Crystal  Symmetry  Case  Method  Volume per atom [Å³ per atom]  experiment
Cl2 O1 Rb4  #139  -  N12  34.8  -
SrSn4Se3S2  Immm  -  PBEsol  26.1  -
tetragonal SiS2  I-42d  +0.75% uniaxial strain along [110]  HSE12s  22.4  unstrained SiS2 (I-42d): volume 21.34 Å³/atom (diffraction)
B2 Ba1 Ge1 O6  #148  -  r2SCAN  11.7  -
Li3TaO4  C2/m  -1% biaxial strain in the (001) plane  r2SCAN  9.2  unstrained Li3TaO4 (C2/c): volume 9.43 Å³/atom (293 K, diffraction)
Al4 Ti5 Y1  #123  -  BEEF-vdW  17.6  -
Ag3 Au3 Sn2  #187  -  AM05  18.3  -
Mg3 Ni1 O4  #221  +1.5% [110] uniaxial strain  r2SCAN  9.3  -